First-principles data

In experiments on Be2B (Fm-3m), a = 4.663 Å (anti-fluorite, 298 K). Calculations on antifluorite diberyllium boride with vdW-DF3-opt2 yield a lattice parameter along the a axis of 4.557 Å.

As measured, Sn2P2S6 (Pc) has a = 6.529, b = 7.485, c = 11.317 Å (on the paper's own axes). Calculations on tin thiohypodiphosphate (Pc) with OFR2 yield a lattice parameter along the a axis of 6.531 Å, a unit-cell edge length b of 7.483 Å, a c-axis length of 11.456 Å and a lattice angle β of 123.99 °.

As measured, Li2Pt3B (P4332) has a = 6.755 Å. Calculations on Li<sub>2</sub>Pt<sub>3</sub>B (P4<sub>3</sub>32) with PBE+D3 yield a lattice parameter along the a axis of 6.745 Å.

When SrCN2 (R-3m) is measured, a = 3.973, c = 15.028 Å (293 K, diffraction). Calculations on β-SrCN2 (R-3m) with r2SCAN-L yield a lattice parameter along the a axis of 3.967 Å and a c-axis length of 15.064 Å.

In experiments on Mn2VAl (Fm-3m), a = 5.932 Å (L2_1). Calculations on L21 Mn<sub>2</sub>VAl with r2SCANh yield a lattice parameter along the a axis of 6.141 Å.

In the lab, NaBF4 (Cmcm) shows a = 6.842, b = 6.272, c = 6.795 Å (293 K, synchrotron powder XRD, on the paper's own axes). Calculations on orthorhombic sodium fluoroborate with HSEsol yield a lattice parameter along the a axis of 6.804 Å, a unit-cell edge length b of 6.135 Å and a c-axis length of 6.797 Å.

In the lab, PdSe (P42/mbc) shows a = 11.565, c = 6.998 Å (153 K, diffraction). Calculations on palladium(II) selenide (P4<sub>2</sub>/mbc) with r2SCAN+D4 yield a lattice parameter along the a axis of 11.656 Å and a c-axis length of 7.024 Å.

In experiments on Bi (R-3m), a = 4.546, c = 11.862 Å (hexagonal axes, 298 K, asymmetric X-ray film method). Calculations on α-bismuth with revTPSS yield a lattice parameter along the a axis of 4.543 Å and a c-axis length of 11.672 Å.